ZrO2 (zirconium(IV) oxide) (#164) was studied in G0W0@r²SCAN, where its offset of the lowest direct bandgap above the fundamental bandgap in one-shot GW before excitonic corrections equals 0.58 eV.
Within BEEF-vdW, on RPBE's structures, the (11-22) surface of TaNbSi4 (P6222) is found to have an E_ads(H) from BEEF-vdW of -0.27 eV.
MgZr (P4/nmm) was studied in r2SCAN meta-GGA, where its bulk modulus B equals 61 GPa.
K3IrO5 (#1) was studied in r2SCAN meta-GGA (remark: the crystal is unstable), where its O2 release energy equals 1.33 eV per molecule.
Within r2SCAN meta-GGA, LiGeO2F (#6) is found to have a bulk modulus B of 156 GPa.
Y5Al12GeN18 (Pm) (no spin) was studied in r²SCANh, where its calculated band gap E_g equals 2.4 eV.
In experiments on MgIn2S4 (Fd-3m), the density is 4.132 g/cm³ (spinel, X-ray density). Within r²SCAN+rVV10, MgIn2S4 (Fd-3m) is found to have a crystallographic density D_x of 4.07 g/cc, a decomposition energy ΔE_d (compound minus competing phases) of -10 meV per atom and an E_coh of 3.83 eV per atom.
Within r2SCAN meta-GGA, the (151) surface of ZrGa2Ge (Cmcm) is found to have a surface formation energy of 1.3 J m-2.
Within r2SCAN meta-GGA, the (100) face of LiSc3O4 (#139) (slab: large) is found to have an E_ad of H using r²SCAN of -0.86 eV.
Within DFT (PBEsol), ScHf4Te4 (#87) is found to have a calculated band gap E_g of 0.0 eV.
The (1-10) face of La8PdTa6MoO32 (#1) was studied in r2SCAN meta-GGA (remark: may be polar), where its surface formation energy equals 1.2 J m-2.
Within r²SCAN+rVV10, Fe3Se7 (#15) is found to have a magnetic moment of 0.0 μB/atom.
Within r²SCAN+rVV10, GdAg8Hg16B7Se32 (#81) is found to have a formation energy of -0.2 eV per atom.
ordered Sn0.25Ge0.5Si0.25 (#33) was studied in r2SCAN meta-GGA, where its cell volume per atom equals 25 A^3/atom.
Within r2SCAN meta-GGA, Na5Ca7Co4N12 (#6) is found to have a decomposition energy ΔE_d (compound minus competing phases) of 35 meV per atom and an E_coh of 3.96 eV per atom.
Measurements on RbClO4 (Pnma) find a volume of 16.82 Å³/atom (diffraction) and a formation enthalpy of -437.2 kJ/mol (298.15 K, evaluated thermochemical table). RbClO4 (F-43m) was studied in a learned potential, on a structure that the potential relaxed and DFT didn't, where its volume after relaxation with a machine-learning interatomic potential instead of DFT equals 19.98 A^3/atom, its E_f (MLIP energy and geometry, not DFT-relaxed) equals -0.669 eV per atom and its MLIP energy above competing phases (MLIP-relaxed structure, no DFT relaxation) equals 120 meV per atom.
Within r2SCAN meta-GGA, ordered Cs0.5Rb0.5LaThTiO6 (#99) is found to have a formation energy of -3.5 eV per atom.
Within r2SCAN meta-GGA, W8TcSi (#51) is found to have a crystallographic density D_x of 17.23 g/cc, a decomposition energy ΔE_d (compound minus competing phases) of 49 meV per atom, an E_coh of 7.52 eV per atom and a DOS(E_F) of 0.48 per eV per atom.
SrZn2N2 (#164) (light: sun, lifetime: 1, gap: HSE06, bands: semilocal) was studied in a photovoltaic cell's simulation (drift-diffusion, with HSE06's gap and AMSET on r²SCAN's bands), where its photovoltaic efficiency η in sunlight equals 18.6 %, its V_oc under sunlight equals 0.98 V, its J_sc/P_in under sunlight equals 234 mA/W and its fill factor (FF) under sunlight equals 81 %.
Hg3IrBr9 (#147) was studied in HSE06 hybrid DFT, where its calculated band gap E_g equals 2.6 eV.
Within r2SCAN meta-GGA, Ca4Ni3O10 (#61) is found to have a bulk modulus B of 162 GPa.
Within r²SCAN with spin-orbit coupling, chalcopyrite In0.5Al0.5As is found to have an electronic band gap E_g at the r²SCAN+SOC level of 1.21 eV.
Within r2SCAN meta-GGA, orthorhombic LaYO3 (Pnma) is found to have a rigidity modulus of 65 GPa and an elastic modulus of 170 GPa.
The (0001) surface of Hf2HgSnB3 (P-3m1) was studied in r2SCAN meta-GGA, where its surface formation energy equals 0.0 J m-2.
Ba4Al6O12Te (I-43m) was studied in G0W0@r²SCAN, where its calculated G0W0 band gap equals 4.81 eV.
NaPb14GdTe24 (#1) was studied in r²SCANh, where its formation energy equals -0.4 eV per atom.
In2SeS2 (#9) was studied in r²SCAN+rVV10, where its formation energy equals -0.7 eV per atom.
The (110) face of TlAgCd2Se4 (#121) was studied in r2SCAN meta-GGA, where its surface formation energy equals 0.3 J m-2.
W3Ni4Pt2 (#71) was studied in r2SCAN meta-GGA, where its rigidity modulus equals 117 GPa and its elastic modulus equals 309 GPa.
The (001) face of Nb3N (#62) was studied in r2SCAN meta-GGA, where its surface formation energy equals 2.7 J m-2.
Within r2SCAN meta-GGA, the (211) surface of YHfIr2 (Fm-3m) is found to have a surface formation energy of 1.5 J m-2.
Ag4Au9 (#225) was studied in r2SCAN meta-GGA, where its calculated band gap E_g equals 0.0 eV.